ordered W₀.₅Mo₀.₅Pt (space group Pmm2) by GGA-PBEsol => Poisson's ratio (Voigt–Reuss–Hill average) 0.282, longitudinal wave velocity of the polycrystalline aggregate 5.349 km s⁻¹, transverse wave speed c_T in a polycrystalline solid 2.945 km s⁻¹, Debye temperature derived from elastic moduli 396.6 K
Sn₂CuIn (space group P4/mmm), same cell size and shape as Ag₂CuIn by DFT-LDA (remark: doubtful) => mean Fermi speed 11.26 10⁵ m/s
SrNiCuSi (space group R3m) by r²SCAN => calculated energy band gap 0.00 eV
rock-salt calcia (space group Fm3̄m), (111) in-plane biaxial strain of +0.8% by DFT-LDA => frequency of the lowest Γ-point optical mode (negative values denote imaginary frequencies) 282.5 1/cm, average electronic part of the relative permittivity 3.869, n_avg (long-wavelength limit, mean over directions) 1.967, birefringence (n_e − n_o) -0.006; vs observed: unstrained CaO (Fm-3m): refractive index = 1.838 (free lime in clinker); unstrained CaO (NaCl type, Fm-3m): electronic permittivity = 3.28
ordered In₀.₂₅Al₀.₇₅P₀.₂₅As₀.₇₅ (space group P3m1) by r2SCAN+SOC => calculated energy band gap 1.33 eV
In₃NbS₄ (space group I4̄3m) by GGA-PBEsol (remark: without LO-TO splitting) => highest Γ-point phonon frequency 424 1/cm
2H-SnS2 (space group P-3m1) by SCAN+rVV10 => calculated minimum vertical band gap 2.198 eV; vs observed: smallest direct gap = 2.88 eV (optical measurement)
SrHg₃F₈ (space group Pm3̄m) by GGA-PBEsol => formation enthalpy -2.05 eV per atom
HfZnAl₂ (space group P4/mmm) by revTPSS => density of states N(E) averaged over approximately E_F ± 0.2 eV 0.252 states/eV per atom, mean Fermi speed 8.294 10⁵ m/s
Nb₆Ga₂C (space group P4/mmm) by HSE12s => volume 16.0 Å3/atom
Mo₄Pt₃Ag (space group Cmm2) by GGA-PBEsol => volume 15.1 Å3/atom
CaSc₂Ru (space group P4/mmm) by PET-OMat-S (machine-learned potential) => frequency of the lowest Γ-point optical mode (negative values denote imaginary frequencies) 78.59 1/cm
W₂IrCo (space group P4/mmm), same cell size and shape as W₂IrRh by GGA-PBEsol => phonon-limited in-plane resistivity ρ_ab at 300 K 12.03 μΩ cm, c-axis electron-phonon resistivity at 300 K 17.48 μΩ cm, λ 0.396, conduction-electron mean free path at 300 K 7.470 nm
ordered In₀.₂Al₀.₈Sb (space group I4̄m2) by HSE => formation enthalpy -0.27 eV per atom
LaRuSi (space group P4/nmm) by r²SCAN => density of states N(E) averaged over approximately E_F ± 0.4 eV 0.650 states/eV per atom, largest normal-mode wavenumber at the simulation cell's Brillouin-zone center 356.6 1/cm
Ta₂Mo₅ (space group I4/mmm) by HSE => volume 16.1 Å3/atom
CsPb₂F₅ (space group I4/mmm), +0.8% [100] uniaxial strain by r²SCAN => cell parameter along the c axis 13.83 Å, crystal density 6.863 g/cm3, avg. NN distance r_NN 2.451 Å, shortest Pb nearest-neighbour distance 2.316 Å, maximum distance from Pb to its first-shell neighbors 2.412 Å, average strain perpendicular to the loading direction -0.234 %
Cd₂Mg₄S₅Se (space group R3m) by PET-OMAD-S (machine-learned potential) => formation enthalpy -1.13 eV per atom
ordered Cu₂ZnSiSe₂.₅S₁.₅ (space group P1) by r²SCAN => formation enthalpy -0.56 eV per atom
ordered Mg₀.₅Cd₀.₅Pt (space group I4/mmm) by GGA-PBEsol => volume 16.0 Å3/atom
Al₂BAs₃ (space group Imm2), (100) in-plane biaxial strain of +1% by r²SCAN => strain energy 2.664 meV/atom, mean in-plane normal stress in the tension-positive convention 2.142 GPa
SrYAgTe₃ (space group Cmcm), same cell size and shape as BaYAgTe₃ by GGA-PBEsol (remark: doubtful) => average electronic part of the relative permittivity 9.365, n_avg (long-wavelength limit, mean over directions) 3.060
ordered BBr₀.₅I₂.₅ (space group Pm), P = 2 GPa by optB88-vdW (remark: without LO-TO splitting) => highest Γ-point phonon frequency 724 1/cm
K₂ScF₅ (space group P4/mmm) by r2SCANh => calculated minimum vertical band gap 8.297 eV